When monoclinic Sc₅S₆ [C2/m, No. 12] is calculated with DFT (PBEsol), the theoretical band-gap energy is 0.00 eV.
When the (11-20) surface of Zr2Ti2CN3 [R3m] (7.8 Å film) is calculated with DFT (PBEsol), the theoretical band-gap energy is 0.00 eV.
We ran PBEsol+DMFT on a (11-20)-oriented surface of rhombohedral RhNiCu₂ [R-3m, No. 166] (thickness t = 3.9 Å) and found that its theoretical band-gap energy is 0.00 eV.
We ran HSE06 hybrid DFT on the (010) surface of Al5PAsSb3 [Imm2] (4.2 Å film) and found that its theoretical band-gap energy is 1.75 eV.
When monoclinic ScPd₈ [C2/m, No. 12] is calculated with HSE12s, the theoretical band-gap energy is 0.00 eV.
When the (100) surface of Mg4ZnSe5 [I-4m2] (8.3 Å film) is calculated with r2SCAN meta-GGA, the theoretical band-gap energy is 3.07 eV.
When a (11-20)-oriented surface of trigonal CsNaPH [P3m1, No. 156] (thickness t = 5.1 Å) is calculated with HSE06 hybrid DFT, the theoretical band-gap energy is 1.00 eV.
When Nb6WRh [I4/mmm] is calculated with HSE12, the theoretical band-gap energy is 0.00 eV.
When the (10-10) surface of MgScGa [P-62m] (6.0 Å film) is calculated with r2SCAN meta-GGA, the theoretical band-gap energy is 0.00 eV.
When PtNi2B [Cmcm] is calculated with AM05, the theoretical band-gap energy is 0.00 eV.
When a (11-20)-oriented surface of hexagonal CaNiSi₂ [P6₃/mmc, No. 194] (thickness t = 5.8 Å) is calculated with HISS, the theoretical band-gap energy is 0.00 eV.
When Ca2AgN [Cmcm] is calculated with r2SCAN+rVV10, the theoretical band-gap energy is 0.00 eV.
When the (001) surface of Pd4As [P-421c] (11.3 Å film) is calculated with r2SCAN+SOC, the theoretical band-gap energy is 0.00 eV.
When a (110)-oriented surface of cubic caesium potassium antimonide (thickness t = 12.1 Å) is calculated with HSE06 hybrid DFT, the theoretical band-gap energy is 0.88 eV. In the lab, CsK2Sb (cubic, Fm-3m) shows a band gap of 1.0 eV (p-type photocathode).
We ran HSE06 hybrid DFT on a (110)-oriented surface of tetragonal Ta₅W₄Ru [P4/mmm, No. 123] (thickness t = 4.5 Å) and found that its theoretical band-gap energy is 0.00 eV.
When orthorhombic In₃VO₄ [Imm2, No. 44] is calculated with HSE06 hybrid DFT, the theoretical band-gap energy is 1.84 eV.
We ran HISS on a (100)-oriented surface of orthorhombic Ga₂AsSb [Pmn2₁, No. 31] (thickness t = 4.2 Å) and found that its theoretical band-gap energy is 2.04 eV. In experiments on bulk GaAs0.5Sb0.5 (alloy, F-43m), the band gap is 0.81 eV.
When a (101) film of Sr2YCu3O6 (about 11 Å thick (on the ordered crystal's own axes), with Zn for the outermost Cu) is calculated with DFT (PBEsol), the theoretical band-gap energy is 0.00 eV.
We ran HSE06 hybrid DFT on monoclinic CuPS₃ [C2/m, No. 12] and found that its theoretical band-gap energy is 1.89 eV. When CuPS3 (P42/mnm) is measured, the band gap is 2.2 eV (298 K, UV-vis diffuse reflectance).
We ran PBEsol+DMFT on a (100)-oriented surface of tetragonal CrSnO₄ [I-4m2, No. 119] (thickness t = 7.6 Å) and found that its theoretical band-gap energy is 0.00 eV.
When orthorhombic SrPb₂Te₃ [Immm, No. 71] is calculated with DFT (PBEsol), the theoretical band-gap energy is 1.17 eV.
When the (110) surface of Y3Zn2Ga [P4/mmm] (5.0 Å film) is calculated with HSE06 hybrid DFT, the theoretical band-gap energy is 0.00 eV.
We ran DFT (PBEsol) on monoclinic AuAlS₂ [P2/c, No. 13] and found that its theoretical band-gap energy is 0.41 eV.
We ran HISS on a (11-20)-oriented surface of rhombohedral InGa₃P₃As [R3m, No. 160] (thickness t = 5.9 Å) and found that its theoretical band-gap energy is 1.28 eV.
We ran DD-RSH-CAM on orthorhombic Fr₃KCl₄ [Cmmm, No. 65] and found that its theoretical band-gap energy is 7.65 eV.
We ran SOGGA11 on LuSb5TeO12 [P1] and found that its theoretical band-gap energy is 2.90 eV.
We ran EV93 on orthorhombic Pb₃CdSeTe₃ [Amm2, No. 38] and found that its theoretical band-gap energy is 0.31 eV.
When the (10-11) surface of ScCo6Ge6 [P6/mmm] (7.5 Å film) is calculated with HISS, the theoretical band-gap energy is 0.00 eV.
When a (001)-oriented surface of monoclinic sodium metathioantimonite (thickness t = 11.3 Å) is calculated with DFT-LDA, the theoretical band-gap energy is 0.78 eV. Experiment gives bulk NaSbS2 (monoclinic, C2/c) a band gap of 1.73 eV (powder, 300 K, UV-Vis diffuse reflectance).
We ran r2SCAN meta-GGA on Mn5CoNi4 [P4/m] and found that its theoretical band-gap energy is 0.00 eV.
When a (100)-oriented surface of orthorhombic Ba₆Mg₂In [Fmmm, No. 69] (thickness t = 12.1 Å) is calculated with HSEsol, the theoretical band-gap energy is 0.00 eV.
We ran HISS on a (100) slab of Sc₂Au₂Zn₃ (around 9 Å in thickness, indices relative to the ordered structure's axes, outermost Au exchanged for Ag) and found that its theoretical band-gap energy is 0.00 eV.